DFT results

Within PBEsol, K₂Mg₂PAs [P4mm, No. 99] is found to have a theoretical band gap of 1.47 eV. nickel(II) telluride [R-3m, No. 166] (+1% uniaxial strain along [1-100]) was studied in HSE06+D3(BJ), where its lowest optical phonon at the zone centre (negative if imaginary) equals 91.23 cm⁻¹. ZrTa₃Nb₄ [P4/mmm, No. 123] was studied in PBEsol (remark: without LO-TO splitting), where its highest zone-center phonon equals 198 cm-1. TiNb₂Co₆Ga₃ [Immm, No. 71] was studied in r2SCAN, where its density of states within about 0.4 eV of the Fermi level equals 0.360 states/eV per atom, its spin polarisation near the Fermi level equals 67.23 %, its highest zone-centre vibration of the computed cell equals 280.6 cm⁻¹, its largest spin moment on one atom equals 1.059 μB and its energy of mixing from TiCo2Ga and NbCo2Ga in the Fm-3m structure equals 3.697 meV/atom. Ca2Ta2O7 [Fd-3m] was studied in r2SCAN+SOC, where its volume equals 12.9 Å³/atom. In experiments on it, the volume is 12.67 Å³/atom (diffraction). chalcopyrite zinc germanium arsenide was studied in HSE06, where its theoretical band gap equals 0.99 eV. As measured, ZnGeAs2 (I-42d) has a band gap of 1.15 eV. Within SevenNet-l3i5 (machine-learned potential), PdAuIn₂ [P4/mmm, No. 123] (at 5 GPa) (remark: doubtful: it relaxed to a cell whose proportions differ from the given one's by over 8%) is found to have a lowest optical phonon at the zone centre (negative if imaginary) of 48.35 cm⁻¹. VPd [Pmma] (+1.5% uniaxial strain along [100], other dimensions held) was studied in MACE-MPA-0 (machine-learned potential), where its lowest optical phonon at the zone centre (negative if imaginary) equals 64.47 cm⁻¹. Within PBEsol+D3(BJ), Rb₄TeHI [I4mm, No. 107] is found to have a formation energy of -1.03 eV/atom. Within PBEsol, Ga2AlAsN2 [P3m1] is found to have a density of states within about 0.2 eV of the Fermi level of 0.179 states/eV per atom, a shear modulus (Hill average) of 41.92 GPa, a Young's modulus (Hill average) of 112.2 GPa, an elastic constant C11 of 181.2 GPa, an elastic constant C12 of 50.02 GPa and an elastic constant C13 of 93.86 GPa. Ca₂MgAsSb [Cmc2₁, No. 36] was studied in PBEsol, where its volume equals 27.1 Å³/atom. BaAgZnAl₂ [Imm2, No. 44] was studied in PET-MAD-S 1.6 (machine-learned potential), where its shear modulus (Hill average) equals 22.91 GPa, its Young's modulus (Hill average) equals 59.11 GPa, its Poisson's ratio (Hill average) equals 0.290, its longitudinal speed of sound in a polycrystal equals 3.850 km/s, its transverse speed of sound in a polycrystal equals 2.095 km/s and its elastic Debye temperature equals 244.0 K. Within LDA, SrAlF₆ [Fm-3m, No. 225] is found to have a density of states within about 0.2 eV of the Fermi level of 1.554 states/eV per atom, a shear modulus (Hill average) of 17.58 GPa, a Young's modulus (Hill average) of 48.08 GPa, an elastic constant C11 of 150.0 GPa, an elastic constant C12 of 15.76 GPa and an elastic constant C44 of 3.76 GPa. Mg₄TaNbN₆ [Cm, No. 8] (+2.4% biaxial strain in the (100) plane, other dimensions held) was studied in TASK, where its theoretical band gap equals 3.67 eV. KAlSi [P-6m2] was studied in PBEsol, where its lowest optical phonon at the zone centre (negative if imaginary) equals 101.0 cm⁻¹. Within MACE-MPA-0 (machine-learned potential), NiCu3In2 [P-3m1] (+1.2% biaxial strain in the (10-10) plane) is found to have a lowest optical phonon at the zone centre (negative if imaginary) of 70.26 cm⁻¹.